- CdSb (cadmium monoantimonide) [Pbca], (001)-plane biaxial strain: -1.5%: LDA longest distance from Cd to its first shell of neighbours 3.001 Å, strain normal to the (001) plane 1.333 %
- NbS₈W₃ [Pmm2], uniaxially strained by -1.2% along [001]: PBE+D3(BJ) density of states within about 0.4 eV of the Fermi level 0.231 states/eV per atom, energy relative to the unstrained cell 1.874 meV/atom, uniaxial stress, positive in tension -2.750 GPa
- HgS₃Se₂Zn₄ [R3m]: GGA-PBEsol volume 21.6 Å³ per atom
- rock-salt germanium(II) selenide [Fm3̄m]: r²SCAN volume 22.2 Å³ per atom [measured: GeSe (Pnma): volume = 22.91 Å³/atom (diffraction)]
- Sr2CoSn2O7 [P-421m]: PBE+U volume 17.2 Å³ per atom
- C₅Nb₂Si₃ [R3m], ε = +2% along [0001], all other strain components zero: GGA-PBEsol density of states within about 0.2 eV of the Fermi level 0.404 states/eV per atom, energy relative to the unstrained cell 5.342 meV/atom, uniaxial stress, positive in tension 7.313 GPa
- CaO₂Zn [P3m1], (0001)-plane biaxial strain: -1%: GGA-PBEsol strain normal to the (0001) plane 0.752 %
- Cd₂HgS₃ [P3m1], (0001)-plane biaxial strain: +2%: GW (G₀W₀@PBE) theoretical band gap 0.66 eV
- Cl₂CsIn [Cmcm]: PET-OMat-S (machine-learned potential) volume 37.8 Å³ per atom
- Be3MnAu3Cd [R3]: GGA-PBE density of states within about 0.4 eV of the Fermi level 0.342 states/eV per atom, largest spin moment on one atom 3.572 μB
- vacancy-ordered double perovskite cesium hexachlorotellurate(IV) [Fm3̄m], external pressure of 1 GPa: GGA-PBE volume 31.9 Å³ per atom [measured: Cs2TeCl6 (Fm-3m) at ambient pressure: volume = 31.65 Å³/atom (diffraction)]
- elemental silicon-I: GGA-PBE shear modulus (Hill average) 62.22 GPa, Young's modulus (Hill average) 151.4 GPa, elastic constant C11 152.7 GPa, elastic constant C12 57.02 GPa, elastic constant C44 74.17 GPa [measured: shear modulus = 66.7 GPa (298 K, Voigt-Reuss-Hill average), Young's modulus = 160 GPa (diamond), C11 = 165.6 GPa (300 K), C12 = 64 GPa (cubic, single crystal, 298 K, adiabatic), C44 = 79.6 GPa (diamond, single crystal, pure)]
- SbAl [I41/amd]: GGA-PBE theoretical band gap 0.00 eV [measured: SbAl (F-43m): band gap = 1.58 eV (indirect)]
- NbMoC [P4/nmm]: LAK density of states within about 0.2 eV of the Fermi level 0.494 states/eV per atom
- Al₅Ti₂W [Pmm2], (001) biaxial strain, ε_∥ = +2%, ε_⊥ = 0: GGA-PBE theoretical band gap 0.00 eV
- BrCs₃I₂ [I4/mmm], (001)-plane biaxial strain: -0.75%: GGA-PBEsol (remark: without LO-TO splitting) highest zone-center phonon frequency 75 cm⁻¹